DFT results

Mo3 Si3 Ti2 (100) (Ibam, #72), 9.6 Å thick layer / r2SCAN+D3(BJ) / N(E) within ~0.2 eV of E_F: 0.850 states/eV per atom
Ga4 La1 Ni1 Ru2 (10-10) (R-3m, #166), 3.6 Å thick layer / DFT-r2SCAN / specific surface energy: 1.45 J m⁻²
Cd4SnSe5 (I4/mmm), (100) surface, 4.0 Å film / DFT-HSE06 / calculated E_g (direct): 2.060 eV
L12 TaRh3, Cu at the Ta position, substitution level 1/8 / DFT-PBEsol / substitution energy E_sub: 3.14 eV
NbRh3 (Pm-3m), (111) surface, 11.1 Å film / r2SCAN+SOC / E_vac − E_F: 4.95 eV
VSi2 (Fddd) / DFT-PBEsol / volume per atom: 14.1 Å3/atom; vs experimental value: VSi2 (P6422): volume = 12.82 Å³/atom (diffraction)
Ca4GeS5 (I4) / DFT-PBEsol / m_h* (harmonic average over directions): 0.591 m_e / median of the optical transition energies: 4.876 eV
Al1 In2 Mg9 (P4/mmm, #123), neutral Al on the In site, 48-atom host supercell / DFT (LDA) / N(E) within ~0.4 eV of E_F: 0.374 states/eV per atom
VSn (P6/mmm) / DFT-r2SCAN (remark: doubtful: the average over energy may be far from the value at the Fermi level itself, and can even change the other way) / N(E) within ~0.2 eV of E_F: 0.763 states/eV per atom
HfTiMnRh (P4mm), (110) surface, 6.5 Å film / DFT-r2SCAN (remark: doubtful) / magnetic moment per atom: 0.44 Bohr magnetons per atom
Au3 Pd3 Sc1 (10-11) (R-3, #148), 11.8 Å thick layer / v2-sregTM / E_vac − E_F: 4.69 eV
silver antimony sulfide (010) (P2/c, #13), 11.4 Å thick layer / DFT-HSE06 / electron affinity: 3.50 eV